| formula | symmetry | case | observed | theory | remark | result |
|---|---|---|---|---|---|---|
| Ga4Al2SbP2N3 | Pm | - | - | PET-MAD-S 1.6 (machine-learned potential) | - | Hill shear modulus 51.71 GPa; Young's modulus E in the Hill approximation 131.6 GPa; Γ-point frequency of the computational cell's topmost phonon branch 684.2 cm^-1 |
| WC-type TaC(11-20) surface | - | film 6.0 angstroms in thickness | TaC (phase not stated): mean surface energy 1.29 J/m² (1373 K) | RPBE | doubtful: it includes the strain energy of another functional's geometry | specific surface energy 2.6 J m⁻² |
| TiZrHfN₃(010) surface | Imm2 | film 4.4 angstroms in thickness | - | PBEsol | - | electronic DOS in a window of about ±0.2 eV centered on the Fermi energy 0.491 states/eV per atom |
| GePb3C3Sn | P3m1 | (11-20) surface, 3.9 Å film | - | PBEsol | - | electron affinity χ 4.1 eV |
| NiPtCo(110) surface | I4mm | film 9.3 angstroms in thickness | - | PBEsol | - | electronic DOS in a window of about ±0.2 eV centered on the Fermi energy 1.266 states/eV per atom; spin polarisation near the Fermi level -67.50 %; maximum site-projected spin moment 1.956 μB |
| CdPbSSe(11-20) surface | P3m1 | film 4.1 angstroms in thickness | - | PBE | - | specific surface energy 0.2 J m⁻² |
| tausonite (TiSrO₃) | - | neutral Ti on the Sr site (TiSr), simulation box of 40 atoms | undoped TiSrO3 (cubic perovskite, Pm-3m): band gap 3.2 eV | PBEsol | - | calculated largest E_g near the Fermi energy 1.689 eV; calculated HOMO-LUMO gap 0.000 eV |
| zincblende InP(110) surface | F-43m | film 8.4 angstroms in thickness | ionisation energy 5.69 eV ((110) face, photoelectric threshold) | optB86b-vdW | - | VBM depth below vacuum 5.4 eV |